Compound	Space group	Method	Remark	Volume [Å³ per atom]	experiment
As3 Co4 Mg2 P1	Amm2, no. 38	PBEsol	-	14	-
InGa4N4Sb	Cm	PET-OMat-S (machine-learned potential)	-	15	-
Fe1 Ge1 Sc2 Si1	Imm2, no. 44	PBEsol	-	16	-
S2 Sb3 Sc1 Se4	Pm, no. 6	rev-vdW-DF2	-	26	-
Cd1 O3 Sn1 Zn1	P21/m, no. 11	PBEsol	-	14	-
Ni1 Pd5	P4/mmm, no. 123	MEAM (force field)	-	14	-
Ga1 P1	P42/mnm, no. 136	r2SCAN	-	21	Ga1 P1 (F-43m): volume 20.24 Å³/atom (diffraction)
BaCu2Se2	P-3m1	r2SCAN	-	23	BaCu2Se2 (Pnma): volume 21.78 Å³/atom (diffraction)
Cd4 Hg2 S1 Se1 Te4	C222, no. 21	PBEsol	-	32	-
Co1 Ga1 In1 Y2	Cm, no. 8	PET-OMat-S (machine-learned potential)	-	22	-
Lu3TeSe2H3	R32	HSE06	-	17	-
Pt2 Rb1 S3	R-3m, no. 166	r2SCAN	-	24	-
Au1 Ta1 Zn2	Cmmm, no. 65	r2SCAN	-	16	-
As1 Bi2 O10 P1 Pb2	P1, no. 1	HSE06	-	16	-
As1 K5 Li1 Sb1	R3m, no. 160	MACE-MPA-0 (machine-learned potential)	-	35	-
Ca8 Rh1	Fm-3m, no. 225	PBEsol	-	37	-
Al6 Co4 Cu4 Ir1 Pt1	Fmm2, no. 42	PBEsol	-	12	-
In4 La3 Mg2	C2/m, no. 12	PBEsol	-	27	-
In8Se3S	Cm	HSEsol	-	25	-
Cl5 I1 Li4 Tl2	I-42m, no. 121	HSE06	-	26	-
Al1 Ge2 Mo2 Si1	Amm2, no. 38	PET-MAD-S 1.6 (machine-learned potential)	-	14	-
Ni2 Pd1 Sc4 Zn1	R-3m, no. 166	PBEsol	-	16	-
Hf1 Se5	Cmcm, no. 63	HSE06+D3(BJ)	-	24	-
Ca2 Pd2 Sr1	P4/mbm, no. 127	PBEsol	-	26	-
Pd7 Ti3	C2/m, no. 12	MEAM (force field)	-	15	-
Ge1 O10 Sb3 Sn1	C2, no. 5	SevenNet-l3i5 (machine-learned potential)	-	13	-
Co1 Cu5 Ti6	C2/m, no. 12	MACE-MPA-0 (machine-learned potential)	doubtful: it relaxed to a cell whose proportions differ from the given one's by over 8%	14	-
Ba2SiO2S2	P21/m	PBEsol	-	21	-
Ag1 In7	P-6m2, no. 187	PET-OMat-S (machine-learned potential)	-	26	-
Mo2 Sb3	C2/m, no. 12	PBEsol	-	21	-
In1 Mo1 O4	P21/c, no. 14	PBEsol	doubtful	12	-
B6 Hf1 Nb1 Sc1	P-6m2, no. 187	OFR2	-	10	-